Computed values

* V2CoP4O14 (space group P-1): PBE+U formation energy -2.56 eV per atom
* Mo3HfN4 (space group P2/m), -3% biaxial strain in the (001) plane: PBE density of states within about 0.2 eV of the Fermi level 0.426 states/eV per atom, energy relative to the unstrained cell 40.40 meV/atom, mean in-plane stress, positive in tension -21.51 GPa
* HfSSe (space group P3m1): PET-OMat-S+D3(BJ) (machine-learned potential) elastic constant C44 15.12 GPa, Poisson's ratio (Hill average) 0.215
* Pb4SSeTe2 (space group P2/m): LDA volume 28.8 Å³ per atom
* niobium diarsenide (NbAs2) (space group C2/m): PET-OMat-S (machine-learned potential) volume 18.6 Å³ per atom; vs observed: volume 18.01 Å³/atom (295 K, diffraction)
* ZrHf3C3Sn (space group P3m1), at 6 GPa: PBEsol density 9.910 g/cm³, mean distance to the nearest neighbour 2.230 Å, mean distance from the Zr site to its 4 nearest neighbours 2.721 Å
* Al2AsSb (space group P3m1): LDA elastic constant C13 32.97 GPa, elastic constant C33 132.1 GPa, elastic constant C44 26.10 GPa, Poisson's ratio (Hill average) 0.280, Vickers hardness (empirical estimate) 4.950 GPa, longitudinal speed of sound in a polycrystal 5.130 km/s
* GeSiO4 (space group C2221): MACE-MPA-0+D3(BJ) (machine-learned potential) volume 14.4 Å³ per atom